Calculated properties

Mo₃Ti₂HfN₆ (P3m1) was studied in PBE (remark: doubtful: it includes the strain energy of another functional's geometry), where its ΔHf equals -0.88 eV/atom.
Within PBE, NiPdGe2Co4O8 (C2/m) is found to have a Ge-site bond length averaged over the 2 nearest neighbours of 2.060 Å.
CuPd5P2As2 (Fmm2) (+1.2% biaxial strain in the (010) plane) was studied in PBEsol, where its distance from copper to the furthest atom in its first coordination sphere equals 2.876 Å and its εzz (z normal to the (010) plane) equals -1.485 %.
Within PBE, Zn₂SSe (R3m) is found to have a computed direct band gap of 1.345 eV.
Al2GeGa5 (P3m1) was studied in PET-MAD-S 1.6 (machine-learned potential), where its V/N equals 21.8 Å³ per atom.
Within SCAN, TaCo2Ag (Fm-3m) (remark: doubtful) is found to have a N(E) within ~0.2 eV of EF of 0.354 states/eV per atom.
Within rigid-ion Morse (force field), BaSrTi₂O₆ (BST50) (Fm-3m) ((001) in-plane biaxial strain of +1.5%) is found to have a total energy per atom referenced to zero strain of 3.837 meV/atom and a direction-averaged in-plane stress σip (positive for tension) of 3.216 GPa.
Within AM05+SOC, simple cubic germanium (Pm-3m) is found to have a N(E) within ~0.2 eV of EF of 0.464 states/eV per atom and a Fermi-surface average of vF of 14.14 10⁵ m/s.
NaLiS2 (P63/mmc) (+1.5% biaxial strain in the (0001) plane) was studied in LDA, where its V/N equals 18.5 Å³ per atom.
Cd₂STe (P3m1) ((0001) in-plane biaxial strain of -0.75%) was studied in PET-OMAD-S (machine-learned potential), where its lowest Γ-point phonon frequency excluding acoustic modes (imaginary reported as negative) equals 17.16 cm^-1.
Within PET-OMAD-S+D3(BJ) (machine-learned potential), cubic antiperovskite lithium oxychloride ((111) in-plane biaxial strain of +2.25%) is found to have a V/N of 11.1 Å³ per atom.
ReSTe (P63mc) was studied in PBE+D3(BJ), where its N(E) within ~0.2 eV of EF equals 0.771 states/eV per atom.
diopside (calcium magnesium metasilicate) ((001) in-plane biaxial strain of +2%) was studied in LDA, where its distance from calcium to the furthest atom in its first coordination sphere equals 2.772 Å and its εzz (z normal to the (001) plane) equals -0.795 %.
Within r2SCAN+D3(BJ), SnSeS (P1) (+1% biaxial strain in the (001) plane) is found to have a me* of 0.33 m_e.
Ti4In2NO (P-3m1) was studied in MACE-MPA-0 (machine-learned potential), where its bulk modulus equals 137 GPa.
Within r2SCAN, SnCdO₂ (P4/nmm) (under 6 GPa) is found to have a cell parameter a of 4.018 Å, a c lattice constant of 9.047 Å, a ρ of 5.982 g/cm3, a ⟨dNN⟩ of 2.204 Å, a shortest Sn–X distance (X in the first shell) of 2.252 Å and a distance from tin to the furthest atom in its first coordination sphere of 2.252 Å.
GaCr₃O (Pm-3m) (under 15 GPa) was studied in PBE, where its N(E) within ~0.2 eV of EF equals 0.899 states/eV per atom.
Within MACE-MPA-0+D3(BJ) (machine-learned potential), Ga₄PAs₂Sb (P3m1) is found to have a V/N of 23.7 Å³ per atom.
YRbOS (Pmm2) was studied in MACE-MPA-0 (machine-learned potential), where its ΔHf equals -2.12 eV/atom.
Within PET-OMAD-S (machine-learned potential), PtCoNi2Si4 (Pm) (+1.6% uniaxial strain along [010]) is found to have a V/N of 12.5 Å³ per atom.
SnCoSb₂ (R3m) was studied in PBEsol, where its lowest Γ-point phonon frequency excluding acoustic modes (imaginary reported as negative) equals 26.46 cm^-1.
Within PET-OMat-S (machine-learned potential), Ti2InS3 (P-3m1) is found to have a ΔHf of -1.10 eV/atom.
AlNi₄Ti (F-43m) ((001) in-plane biaxial strain of -0.8%) was studied in CHGNet 0.3.0 (machine-learned potential), where its total energy per atom referenced to zero strain equals 0.916 meV/atom and its direction-averaged in-plane stress σip (positive for tension) equals -1.505 GPa.
Within PBE+D3(BJ), ReMo₃S₈ (Imm2) ((010) in-plane biaxial strain of +0.5%) is found to have a distance from molybdenum to the furthest atom in its first coordination sphere of 2.441 Å and an εzz (z normal to the (010) plane) of -0.232 %.
PtSnVSe₆ (P3m1) was studied in rev-vdW-DF2, where its total magnetic moment per atom equals 0.14 μB/atom.
Within MACE-MPA-0 (machine-learned potential), MnOTe (Imm2) ((001) in-plane biaxial strain of +1%) (remark: doubtful) is found to have a total energy per atom referenced to zero strain of 0.003 meV/atom and a direction-averaged in-plane stress σip (positive for tension) of 0.017 GPa.
Within EAM (force field), Ni₆PtCo₃Fe₂ (Pm) is found to have a V/N of 11.2 Å³ per atom.
Within PBE+D3(BJ), ZrHfS₃Se (P3m1) (+2% strain applied along the [0001] axis) is found to have a cell parameter a of 3.638 Å, a c lattice constant of 11.88 Å, a ρ of 5.422 g/cm3, a ⟨dNN⟩ of 2.568 Å, a shortest S–X distance (X in the first shell) of 2.543 Å and a distance from sulfur to the furthest atom in its first coordination sphere of 2.547 Å.
Within r2SCAN+rVV10, 2H-tungsten disulphide (P6₃/mmc) ((0001) in-plane biaxial strain of +1.5%) is found to have a mh* (harmonic average over directions) of 0.606 m_e, a total energy per atom referenced to zero strain of 7.691 meV/atom and a direction-averaged in-plane stress σip (positive for tension) of 4.431 GPa. Measurements on WS2 (single-layer 2H, P63/mmc) find a hole mass of 0.45 m_e (monolayer, doped, 85 K, ARPES).
PbSi4C3Ge2 (R3m) was studied in GFN1-xTB (tight binding), where its N(E) within ~0.2 eV of EF equals 0.155 states/eV per atom.
AgNbO3 (C2/m) was studied in HSE06@PBE, where its computed bandgap energy equals 2.89 eV. As measured, AgNbO3 (phase not stated) has a band gap of 2.86 eV.
fluorite-type LuH2 (Fm-3m) (+1.5% biaxial strain in the (110) plane) was studied in r2SCAN+D3(BJ), where its N(E) within ~0.2 eV of EF equals 0.184 states/eV per atom, its Fermi-surface average of vF equals 7.627 10⁵ m/s, its total energy per atom referenced to zero strain equals 2.827 meV/atom and its direction-averaged in-plane stress σip (positive for tension) equals 3.418 GPa.